Computed values

PBEsol run on Rh2Cd5 (space group Pbam), neutral vacancy on the Rh sublattice, 28-atom cell finished: DOS within ~0.4 eV of EF = 0.420 states/eV per atom
HSE06 run on MgCd8 (space group I4/mmm) finished: DOS within ~0.4 eV of EF = 0.327 states/eV per atom
SevenNet-l3i5 (machine-learned potential) run on LaYSbBi (space group R3m) finished: c44 = 39.57 GPa, ν (Hill average) = 0.304
r2SCAN run on B19 WIr finished: cell volume per atom = 15 Å³ per atom [lab value: volume = 14.78 Å³/atom (diffraction)]
PBEsol run on LaIr6Sn4 (space group P-6m2), neutral vacancy on the Sn sublattice (6-fold site), 33-atom cell finished: DOS within ~0.4 eV of EF = 0.576 states/eV per atom
HSE06 run on MgFeCr4O8 (space group Imm2), neutral H interstitial, 28-atom cell, from the pure elements (remark: doubtful: it includes the strain energy of another functional's geometry) finished: formation energy = 2.4 eV
WC run on Ga5AlPAs5 (space group Cm), Sb substituting for As (site 4 of 5), 1 in 20 finished: theoretical widest band gap in the vicinity of the Fermi level = 0.706 eV, theoretical energy gap between occupied and unoccupied states = 0.706 eV
N12 run on HfPd4Zn5 (space group P4/mmm), (101) surface plane, 12.1 Å film (remark: doubtful: it includes the strain energy of another functional's geometry) finished: specific surface energy = 1.7 J m⁻²
HSE12s run on zirconium tungstate, N at the O position (1-fold site) in a sheet, 1 in 24 (remark: doubtful: the cell isn't fully relaxed) finished: theoretical widest band gap in the vicinity of the Fermi level = 2.328 eV, theoretical energy gap between occupied and unoccupied states = 2.328 eV, net spin magnetic moment per cell = 1 μB, highest spin moment of any atom = 0.623 μB
optB88-vdW run on LiZrPdAl (space group F-43m), Na substituting for Li, 1 in 8 (remark: doubtful: it includes the strain energy of another functional's geometry) finished: substitutional energy = 1.4 eV
LDA run on SrZnGa (space group P63/mmc), Cd at the Zn position, 1 in 8 finished: DOS within ~0.4 eV of EF = 0.620 states/eV per atom
PET-OMat-S (machine-learned potential) run on Zn3SSeTe (space group Imm2), (100) surface, 8.1 Å film finished: specific surface energy = 0.3 J m⁻²
PET-OMat-S (machine-learned potential) run on Mg2Cd3S4Te (space group R3m), (11-20) surface plane, 8.3 Å film finished: specific surface energy = 0.3 J m⁻²
mBEEF run on Fr4IrO4 (space group C2/m), neutral vacancy on the O sublattice, 36-atom cell, from the pure elements (remark: not the ground state; doubtful: it includes the strain energy of another functional's geometry) finished: formation energy = 3.9 eV
HSE06 run on Ga4N2PAs (space group Pm), Zn at the Ga position (site 1 of 4), 1 in 16 finished: DOS within ~0.4 eV of EF = 0.103 states/eV per atom
r2SCAN run on GdV4Mn3O12 (space group Im-3), Co at the Mn position, 1 in 6 finished: DOS within ~0.4 eV of EF = 0.364 states/eV per atom, spin polarisation in the vicinity of the Fermi level = 96.52 %, net spin magnetic moment per cell = 52 μB, highest spin moment of any atom = 7.013 μB
HSE06 run on TaIrNiZn (space group I-4m2), (100) surface plane, 7.8 Å film finished: DOS within ~0.2 eV of EF = 0.440 states/eV per atom
vdW-DF2 run on HfMoGe (space group Pnma), (100) surface plane, 7.0 Å film finished: E_vac − EF = 3.0 eV
mBEEF run on Hf4CuGaC2 (space group P-6m2) finished: DOS within ~0.4 eV of EF = 0.468 states/eV per atom
MACE-MPA-0 (machine-learned potential) run on Al4P2AsSb (space group Amm2), Te at the As position, 1 in 6 finished: substitutional energy = 0.5 eV
TASK run on Hf2CrIn (space group P4/mmm), neutral O interstitial, 32-atom cell finished: DOS within ~0.4 eV of EF = 0.535 states/eV per atom
BLYP run on Ba2N2F (space group C2/c) (remark: doubtful: it includes the strain energy of another functional's geometry) finished: ΔHf = -1.7 eV per atom
HSE06 run on Hf5TaC4N2 (space group P-3m1), Na at the Hf position (site 3 of 3), 1 in 15 finished: DOS within ~0.4 eV of EF = 0.155 states/eV per atom
HSE06 run on Ti3SiC (space group Pnma), (001) surface plane, 5.9 Å film finished: E_vac − EF = 4.1 eV
HSE06 run on Hf2Ta2AlC3 (space group P63/mmc) finished: incompressibility = 222 GPa
RS-DDH run on NiC4N6 (space group P42/mnm) finished: theoretical widest band gap in the vicinity of the Fermi level = 5.526 eV, theoretical energy gap between occupied and unoccupied states = 5.526 eV, highest spin moment of any atom = 1.751 μB [lab value: NiC4N6 (Pnnm): ordered moment = 2.21 μB (for Ni, neutron powder diffraction)]
MACE-MPA-0 (machine-learned potential) run on Ca4PBr5 (space group C2/m) finished: incompressibility = 18 GPa
HSE06 run on Zr3GeO (space group Cmcm), (110) surface, 10.1 Å film finished: DOS within ~0.2 eV of EF = 0.503 states/eV per atom
HISS run on perovskite InCrO3, (100) surface plane, 5.4 Å film (remark: not the ground state) finished: highest spin moment of any atom = 2.526 μB
optB88-vdW run on La4RuGa2 (space group P1) finished: DOS within ~0.4 eV of EF = 0.843 states/eV per atom
r2SCAN run on Ca2Pd2Zn (space group C2/m) finished: cell length a = 9.694 Å, b lattice parameter = 5.733 Å, lattice constant c = 4.243 Å, ρ_calc = 5.612 g/cm3, mean nearest-neighbor separation = 2.751 Å, average distance from Pd to its 10 nearest neighbors = 2.921 Å
PBEsol run on Hf4ZnC2Sb (space group P-6m2), Ta at the Hf position (site 1 of 2), 1 in 16 finished: DOS within ~0.4 eV of EF = 0.477 states/eV per atom